Computed values

We ran PET-OMat-S (machine-learned potential) on rubidium triiodide (RbI₃) (space group Pnma, orthorhombic) and found that its formation energy per atom is -0.94 eV atom⁻¹. As measured, it has a formation enthalpy of -345 kJ/mol, or -0.894 eV/atom (orthorhombic).
We ran SCAN+rVV10 on Zr3Fe2Cu (space group P4/mmm) (remark: doubtful: it includes the strain energy of another functional's geometry) and found that its formation energy per atom is -0.15 eV atom⁻¹.
We ran LDA on ZrP₂O₆F₂ (space group P3̄m1, trigonal) (remark: doubtful: it includes the strain energy of another functional's geometry) and found that its formation energy per atom is -3.04 eV atom⁻¹.
When Pd₃Rh₄PtAg₄ (space group Cm, monoclinic) is calculated with BEEF-vdW, the formation energy per atom is 0.12 eV atom⁻¹.
When Sc6FeCoAg4 (space group Amm2) is calculated with SevenNet-0 (machine-learned potential), the formation energy per atom is -0.30 eV atom⁻¹.
When PtNiSi (space group P4/nmm, tetragonal) is calculated with PBEsol, the formation energy per atom is -0.71 eV atom⁻¹.
When Ca₆Sc₂Cu₅Au₃ (space group I4mm, tetragonal) is calculated with PBEsol, the formation energy per atom is -0.33 eV atom⁻¹.
We ran r2SCAN+D3(BJ) on AcZnPO (space group P4/nmm, tetragonal) (remark: doubtful: it includes the strain energy of another functional's geometry) and found that its formation energy per atom is -2.08 eV atom⁻¹.
We ran r2SCAN+rVV10 on HfTaNb₄N₆ (space group P6̄m2, hexagonal) (remark: doubtful: it includes the strain energy of another functional's geometry) and found that its formation energy per atom is -1.51 eV atom⁻¹.
When a freestanding sheet of AgGaP₂S₆ (space group C2, monoclinic) (1 layer) is calculated with r²SCAN (remark: doubtful: it includes the strain energy of another functional's geometry), the formation energy per atom is -0.40 eV atom⁻¹.
We ran SevenNet-0 (machine-learned potential) on rubidium difluoroiodate (RbIO₂F₂) (space group Pca2₁, orthorhombic) and found that its formation energy per atom is -1.53 eV atom⁻¹. Experimentally, it has a formation enthalpy of -875.3 kJ/mol, or -1.512 eV/atom (298 K, solution calorimetry).
We ran PBEsol on BaSrCd₄ (space group F4̄3m, cubic) and found that its formation energy per atom is -0.30 eV atom⁻¹.
We ran r²SCAN on Au₆Ag₅Ge (space group Immm, orthorhombic) and found that its formation energy per atom is -0.01 eV atom⁻¹.
We ran HSE06 on LaAlSi₂ (space group P3̄m1, trigonal) (remark: doubtful: it includes the strain energy of another functional's geometry) and found that its formation energy per atom is -0.57 eV atom⁻¹.
We ran r²SCAN on Co5NiCu (space group R3m) and found that its formation energy per atom is 0.03 eV atom⁻¹.
We ran r²SCAN on MgCd₃Zn₂Se₆ (space group Cm, monoclinic) and found that its formation energy per atom is -0.88 eV atom⁻¹.